Computed values

revPBE predicts that a (100) slab of orthorhombic Bi2InTl (space group No. 51) (4.8 Å film) has a WF of 3.5 eV.
DFT-PBEsol predicts that a neutral vanadium-on-magnesium antisite defect (site 1 of 2) in tetragonal GaMg2P4V (space group No. 82) (32-atom cell, from the pure elements) has an E_form of 1.3 eV.
DFT-r2SCAN predicts that tetragonal GaInSb3Sc (space group No. 107) has an a-axis length of 4.028 Å and a lattice parameter c of 20.05 Å.
DFT-r2SCAN gives trigonal CHf3N2 (space group No. 164) (under +0.8% of biaxial strain in the (0001) plane ({111} on the underlying cubic axes)) a N(E) within ~0.4 eV of E_F of 0.257 states/eV per atom.
DFT-r2SCAN gives Ir2P (space group Fm-3m) a N(E) within ~0.4 eV of E_F of 0.306 states/eV per atom.
DFT-PBE gives a (010) slab of orthorhombic HfN3NbTi (space group No. 44) (6.5 Å film) a N(E) within ~0.2 eV of E_F of 0.352 states/eV per atom.
DFT-r2SCAN predicts that rhombohedral ordered Sc0.75Al0.25N (space group No. 166) has an a-axis length of 3.117 Å and a lattice parameter c of 30.41 Å.
DFT-PBEsol gives tetragonal GaTe2Tl (space group No. 140) a V/N of 29 Å³ per atom. In the lab, it shows a volume of 30.48 Å³/atom (diffraction).
DFT (LDA) predicts that an atomically thin sheet of monoclinic Hf3S5Se3Zr (space group No. 6) (2 layers) has a conduction band minimum below the vacuum level of 5.5 eV.
DFT-PBE gives a nitrogen substitutional on carbon (N_C) (site 4 of 4) in rhombohedral C6Si5Sn (space group No. 146) (1 in 12) an a-axis length of 5.497 Å, a lattice parameter c of 15.62 Å, an average distance from the dopant site to its 4 nearest neighbors of 1.999 Å and a change in cell volume per atom of -0.003 %.
PET-OMat-S (machine-learned potential) predicts that a neutral S interstitial in CaSO4 (space group P6222) (36-atom cell, from the pure elements) has an E_form of 2.5 eV.
DFT-r2SCAN predicts that a neutral germanium vacancy defect (Vac_Ge) (site 1 of 2) in triclinic Ge2HfN8Si2Sn (space group No. 1) (28-atom cell, from the pure elements) has an E_form of 6.5 eV.